{"compound": "tetragonal MgAl2ZrO6", "space_group": "P4/mmm", "method": "GGA-PBEsol", "average volume per atom [Å³/atom]": 9.5}
{"compound": "aluminum nitride (AlN)", "method": "SCAN", "average volume per atom [Å³/atom]": 10.4, "expt.": "volume = 10.43 Å³/atom (diffraction)"}
{"compound": "monoclinic GeSiO4", "space_group": "P21", "system": "-1.6% biaxial strain in the (001) plane", "method": "MACE-MPA-0 (machine-learned potential)", "average volume per atom [Å³/atom]": 15.4}
{"compound": "orthorhombic FeAlF5", "space_group": "Immm", "system": "+2.25% uniaxial strain along [010]", "method": "vdW-DF2", "average volume per atom [Å³/atom]": 12.9, "expt.": "unstrained FeAlF5 (Immm): volume = 11.71 Å³/atom (diffraction)"}
{"compound": "Co3NiCu4", "space_group": "C2", "system": "+1% biaxial strain in the (100) plane", "method": "MACE-MPA-0 (machine-learned potential)", "average volume per atom [Å³/atom]": 11.6}
{"compound": "rock-salt CsCl", "space_group": "Fm-3m", "system": "-1% biaxial strain in the (001) plane", "method": "PET-OMAD-S (machine-learned potential)", "average volume per atom [Å³/atom]": 40.2, "expt.": "unstrained CsCl (Fm-3m): volume = 43.24 Å³/atom (diffraction)"}
{"compound": "tetragonal CoAl3", "space_group": "P4/mmm", "method": "r²SCAN", "average volume per atom [Å³/atom]": 13.7}
{"compound": "epsilon-FeSi-type nickel monosilicide", "system": "+1.5% uniaxial strain along [110]", "method": "GGA-PBE", "average volume per atom [Å³/atom]": 11.6, "expt.": "unstrained NiSi (Pnma): volume = 12.09 Å³/atom (diffraction)"}
{"compound": "CdZn3O4", "space_group": "P-43m", "method": "GGA-PBEsol", "average volume per atom [Å³/atom]": 12.8}
{"compound": "zinc-blende ZnSe", "space_group": "F-43m", "method": "MS2", "average volume per atom [Å³/atom]": 22.6, "expt.": "volume = 22.76 Å³/atom (diffraction)"}
{"compound": "tetragonal Cs2MnCoF6", "space_group": "P4/mmm", "method": "PBE+U", "average volume per atom [Å³/atom]": 16.4}
{"compound": "zinc-blende AlP", "space_group": "F-43m", "method": "r²SCAN", "average volume per atom [Å³/atom]": 20.5}
{"compound": "monoclinic ZrTiSi4", "space_group": "C2/m", "system": "+0.8% biaxial strain in the (100) plane", "method": "PET-MAD-S 1.6 (machine-learned potential)", "average volume per atom [Å³/atom]": 15.6}
{"compound": "trigonal Al2InGa3As6", "space_group": "P31m", "system": "+1.6% biaxial strain in the (0001) plane", "method": "r²SCAN", "average volume per atom [Å³/atom]": 24.3}
{"compound": "L10 TiGa", "method": "GGA-PBEsol", "average volume per atom [Å³/atom]": 15.1}
{"compound": "tetragonal Ba2PbZrO6", "space_group": "P4/mmm", "method": "GGA-PBEsol", "average volume per atom [Å³/atom]": 15.1}
{"compound": "orthorhombic LaNiGa2", "space_group": "Cmmm", "system": "at 9 GPa", "method": "r²SCAN", "average volume per atom [Å³/atom]": 18.1}
{"compound": "tetragonal HfNb2N3", "space_group": "I4/mmm", "system": "-1% uniaxial strain along [001]", "method": "GGA-PBEsol", "average volume per atom [Å³/atom]": 10.8}
{"compound": "trigonal Na2CoNiO4", "space_group": "P-3m1", "system": "+0.8% biaxial strain in the (0001) plane", "method": "GGA-PBEsol", "average volume per atom [Å³/atom]": 9.7}
{"compound": "rhombohedral Sc2LaAlO6", "space_group": "R3", "method": "r²SCAN", "average volume per atom [Å³/atom]": 11.5}
{"compound": "orthorhombic Sr2HfZrO6", "space_group": "Pmma", "method": "GGA-PBEsol", "average volume per atom [Å³/atom]": 13.6}
{"compound": "orthorhombic Sr2PdO3", "space_group": "Immm", "system": "-0.75% biaxial strain in the (100) plane", "method": "GGA-PBE", "average volume per atom [Å³/atom]": 15.4, "expt.": "unstrained Sr2PdO3 (Immm): volume = 15.05 Å³/atom (diffraction)"}
{"compound": "monoclinic IrNi7Ge2Si6", "space_group": "Pm", "system": "+1% biaxial strain in the (001) plane", "method": "MACE-MPA-0 (machine-learned potential)", "average volume per atom [Å³/atom]": 12.9}
{"compound": "rhombohedral TaNbC2", "space_group": "R-3m", "system": "+1.5% biaxial strain in the (0001) plane", "method": "LDA", "average volume per atom [Å³/atom]": 10.9}
{"compound": "orthorhombic NbW2MoS8", "space_group": "Pmm2", "method": "GFN1-xTB (tight binding)", "average volume per atom [Å³/atom]": 17.0}
{"compound": "wurtzite zinc sulphide", "system": "-1% biaxial strain in the (0001) plane", "method": "SevenNet-0 (machine-learned potential)", "average volume per atom [Å³/atom]": 20.0, "expt.": "unstrained ZnS (P63mc): volume = 19.81 Å³/atom (diffraction)"}
{"compound": "trigonal ZrHf2S4Se2", "space_group": "P3m1", "method": "PBE+D3(BJ)", "average volume per atom [Å³/atom]": 22.5}
{"compound": "In2O3", "space_group": "C2/m", "system": "-1% uniaxial strain along [001]", "method": "GGA-PBEsol", "average volume per atom [Å³/atom]": 13.2, "expt.": "unstrained In2O3 (R-3c): volume = 12.61 Å³/atom (diffraction)"}
{"compound": "rhombohedral La2CrAlO6", "space_group": "R-3", "method": "GGA-PBE", "average volume per atom [Å³/atom]": 11.6}
{"compound": "RbSrI3", "space_group": "Pnma", "method": "GGA-PBEsol", "average volume per atom [Å³/atom]": 43.2}
{"compound": "CoNiSi4", "space_group": "R-3m", "system": "+0.5% biaxial strain in the (10-10) plane", "method": "GGA-PBEsol", "average volume per atom [Å³/atom]": 12.7}
{"compound": "orthorhombic HfSn3O8", "space_group": "Cmmm", "method": "r²SCAN", "average volume per atom [Å³/atom]": 10.9}